{"formula": "RuC₄O₄ (ruthenium tetracarbonyl)", "sg": "Ibam, no. 72", "xc": "rVV10", "V/N [Å³/atom]": 15.5, "lab value": "RuC4O4 (P21/c): volume 15.31 Å³/atom (100 K, diffraction)"}